Crystal  Symmetry  Case  Method  Remark  Result  experiment
C2N2Te2  P212121  -  rev-vdW-DF2  doubtful  hole mass (harmonic mean over directions) 2.551 m_e  -
Cs3NbO4  Imm2  +1.5% biaxial strain in the (001) plane  vdW-DF  -  energy relative to the unstrained cell 1.574 meV/atom; mean in-plane stress, positive in tension 0.583 GPa  -
SrCuSBr  P4/nmm  -  HSE06  -  calculated band gap 1.74 eV  -
AsSbSTe2  Cm  -  PBEsol  -  volume 26.5 Å³/atom  -
Cs2YbBrCl3  Cmme  -  MACE-MPA-0 (machine-learned potential)  -  transverse speed of sound in a polycrystal 1.450 km/s; elastic Debye temperature 141.9 K  -
La3TaS7  Cmcm  (001) plane strained biaxially by +2%  HSE06  -  longest distance from S to its first shell of neighbours 2.906 Å; strain normal to the (001) plane -1.087 %  -
boron trioxide-I  -  relaxed from P31  PBEsol  -  density 2.537 g/cm³; mean distance to the nearest neighbour 1.372 Å; lattice constant a 4.351 Å; lattice constant c 8.339 Å; shortest distance from B to another atom 1.369 Å  density 2.56 g/cm³ (B2O3-I (hexagonal)), a = 4.336, c = 8.34 Å
C5H3ClN2O2  P1  P = 2 GPa  r²SCAN+D4  -  calculated band gap 2.64 eV  -
Sr2Ag2PtO2Se2  I4/mmm  -  MACE-MPA-0 (machine-learned potential)  doubtful: it relaxed to a cell whose proportions differ from the given one's by over 8%; without LO-TO splitting  highest zone-center phonon frequency 341 cm-1  -
ZrPt5Ag2  I4/mmm  with the lattice vectors of ZrPt5Cu2  EAM (force field)  -  shear modulus (Hill average) 59.61 GPa; Young's modulus (Hill average) 167.1 GPa; elastic constant C11 331.8 GPa; elastic constant C12 230.2 GPa; elastic constant C13 276.9 GPa; elastic constant C33 336.5 GPa  -
Mg2In4AlZnSn4  I222  biaxially strained by -1.5% in the (010) plane, cell otherwise fixed  HSE06  doubtful  density of states within about 0.4 eV of the Fermi level 0.304 states/eV per atom; energy relative to the unstrained cell 4.050 meV/atom  -
ZnSiBiSb  I212121  -  PBEsol  -  density 6.156 g/cm³; mean distance to the nearest neighbour 2.629 Å; lattice constant a 6.091 Å; lattice constant b 6.182 Å; lattice constant c 12.15 Å; mean distance from the Bi site to its 4 nearest neighbours 2.688 Å  -
Fe6CoPt2Ni  P4mm  at 2.5 GPa  TM  -  density of states within about 0.2 eV of the Fermi level 0.702 states/eV per atom; spin polarisation near the Fermi level -51.77 %; largest spin moment on one atom 3.034 μB  -
Cu6TaVTe8  P-4m2  biaxially strained by +3% in the (110) plane, cell otherwise fixed  HSE06  -  calculated band gap 1.49 eV  -
CuAl6  C2/m  P = 5 GPa  SCAN+rVV10  -  density of states within about 0.2 eV of the Fermi level 0.314 states/eV per atom  -
TaHfW2  Fm-3m  with the lattice vectors of TaNbW2  r2SCAN  -  density of states within about 0.2 eV of the Fermi level 1.016 states/eV per atom; mean Fermi velocity 6.227 10⁵ m/s; shear modulus (Hill average) 80.27 GPa; Young's modulus (Hill average) 217.8 GPa; elastic constant C11 355.6 GPa; elastic constant C12 203.1 GPa  -
SnMo2Se2Te4  P3m1  -  PBEsol+DMFT  -  largest lasting moment of a d shell in the paramagnet 0.052 μB; largest instantaneous moment of a d shell 1.825 μB; mass enhancement of the quasiparticles 1.040  -
Xe  Fm-3m  at 8 GPa  r²SCAN+D3(BJ)  -  volume 37.1 Å³/atom  -
rutile magnesium fluoride  P42/mnm  biaxially strained by +3% in the (110) plane, cell otherwise fixed  HSE06  -  calculated band gap 9.03 eV  unstrained MgF2 (P42/mnm): band gap 12.4 eV (reflectance)
TiCoSn  P-62m  -  PET-OMat-S (machine-learned potential)  -  lowest optical phonon at the zone centre (negative if imaginary) 88.88 cm⁻¹  -
MgSnSb2O8  C2/m  -  MACE-MPA-0+D3(BJ) (machine-learned potential)  without LO-TO splitting  highest zone-center phonon frequency 783 cm-1  -
Nb2C  P-3m1  +0.75% biaxial strain in the (10-10) plane  LAK  -  calculated band gap 0.00 eV  unstrained NbC0.5 (alloy, orthorhombic): band gap 0 eV (a metal, no gap)
scheelite-type calcium tungsten oxide  -  uniaxial [001] strain of -3%  GW (G0W0 from PBE)  -  calculated band gap 5.98 eV  -
Cs2FeBrF6  I4/mmm  uniaxial [110] strain of +1.2%  r2SCAN  -  net magnetic moment 0.50 μB/atom  -
Sr2RhCdN  P4/mmm  uniaxial [001] strain of +2%  revTPSS  -  calculated band gap 0.00 eV  -
Ga6As5Sb  P3m1  with the lattice vectors of Al6As5Sb  MACE-MPA-0+D3(BJ) (machine-learned potential)  -  elastic constant C44 29.51 GPa; Poisson's ratio (Hill average) 0.296; longitudinal speed of sound in a polycrystal 4.619 km/s; transverse speed of sound in a polycrystal 2.485 km/s; elastic Debye temperature 288.0 K  -
RuCoCu2Al6  P3m1  -  r2SCAN  -  formation energy -0.42 eV/atom  -
VSn3Se8  P-3m1  (0001) plane strained biaxially by -0.75%  rev-vdW-DF2  -  density of states within about 0.4 eV of the Fermi level 0.337 states/eV per atom; spin polarisation near the Fermi level 59.42 %; largest spin moment on one atom 1.431 μB; energy relative to the unstrained cell 0.991 meV/atom; mean in-plane stress, positive in tension -0.813 GPa  -
LiHTe  Pmc21  (100) plane strained biaxially by +2.25%  rev-vdW-DF2  -  mean electron effective mass 0.43 m_e  -
La2Au4Zn2AlGa  C222  +3.6% shear strain between [100] and [010]  GAM  doubtful: the k-mesh, or the interpolation on it, may be too coarse  density of states within about 0.2 eV of the Fermi level 0.717 states/eV per atom  -
infinite-layer LaNiO2  -  uniaxial [001] strain of +0.8%  HSE06  -  net magnetic moment 0.24 μB/atom  -
C4H8N10O8  P-1  P = 4.5 GPa  r²SCAN+D3(BJ)  -  calculated band gap 2.71 eV  -